Crystal	Space group	Case	Method	Remark	Mean atomic volume [Å3/atom]	measured
Li2S4SnZn	I-42m, No. 121	-	PET-OMAD-S (machine-learned potential)	-	21	-
AgH8InRb4	Cmmm, No. 65	-	DFT (PBE)	-	24	-
tetragonal PbTiO3	P4mm	-0.75% uniaxial strain along [001]	DFT (PBE)	-	14	unstrained PbTiO3 (P4mm): volume 12.63 Å³/atom (diffraction)
HfMo3N4	P2/m, No. 10	-	SCAN	-	10	-
YTaO4 (yttrium orthotantalate)	P-4m2, No. 115	-	DFT-LDA	-	11	YTaO4 (P2/c): volume 12.22 Å³/atom (diffraction)
cubic perovskite BaMoO3	Pm-3m, No. 221	-	DFT (PBEsol)	-	13	-
ordered Mg0.5Zn0.5O	R-3m, No. 166	+1% uniaxial strain along [1-100]	DFT (PBE)	-	10	-
cubic hafnium monoboride	-	-	DFT (PBEsol)	-	14	-
ThSi2	I4/mmm	-	PET-OMat-S (machine-learned potential)	-	20	ThSi2 (P6/mmm): volume 20.38 Å³/atom (diffraction)
Cd5SeTe4	I-4	-	PET-OMat-S+D3(BJ) (machine-learned potential)	-	33	-
AlB5N6	P-62m, No. 189	+3% uniaxial strain along [1-100]	DFT-LDA	-	9	-
ordered Ge2.5Sn0.5N4	Pm, No. 6	-	vdW-DF-C09	-	13	-
SrAl2TiO6	R32	-	DFT (r2SCAN)	-	10	-
Sr2TiRuO6	P4/mmm	-	SevenNet-0 (machine-learned potential)	-	12	-
HfSc	Cmmm, No. 65	-	PET-OMat-S (machine-learned potential)	-	23	-
hexagonal trisodium bismuthide	P63/mmc, No. 194	-	DFT (r2SCAN)	-	31	-
body-centered cubic molybdenum	-	at 3 GPa	MS2	-	15	Mo (Im-3m) at ambient pressure: volume 15.58 Å³/atom (diffraction)
ordered Ti0.25Hf0.75O2	C2/m, No. 12	-	vdW-DF2	-	13	-
perovskite KNiF3	Pm-3m	+1.6% biaxial strain in the (001) plane	DFT (PBEsol)	doubtful	13	-
AlB3Sb4	P-43m, No. 215	-	DFT (r2SCAN)	-	21	-
ordered InP0.75Sb0.25	Cm, No. 8	-	GFN1-xTB (tight binding)	-	28	-
Sc2Ta2GaAs	F222	+0.8% biaxial strain in the (010) plane	DFT (PBE)	-	18	-
O5TaV	P21/m, No. 11	+2.4% biaxial strain in the (001) plane	PBE+D3(BJ)	-	12	unstrained O5TaV (Pnma): volume 16.19 Å³/atom (diffraction)
PdPtSe2Te2	Pm, No. 6	+1.2% uniaxial strain along [010]	DFT (PBEsol)	-	22	-
HNaO5Ti2	Cm, No. 8	-	PBE+D3(BJ)	-	11	-
HfO6Zr2	P-3m1, No. 164	at 8 GPa	SevenNet-l3i5 (machine-learned potential)	-	11	-
HfN3NbZr	Imm2, No. 44	-1% uniaxial strain along [100]	DFT (PBE)	-	12	-
AsBrNaY	R3m, No. 160	at 8 GPa	PET-OMAD-S (machine-learned potential)	-	22	-
Cr4Bi2O9F2	C2/m	-	PBE+U	-	12	-
C2SiW	Cm, No. 8	+1% uniaxial strain along [100]	DFT (PBEsol)	-	12	-
CGd6Li23	Fm-3m, No. 225	-	PBE+U	-	22	-
NbSiO4	Cmmm	at 3 GPa	PET-OMAD-S (machine-learned potential)	-	10	-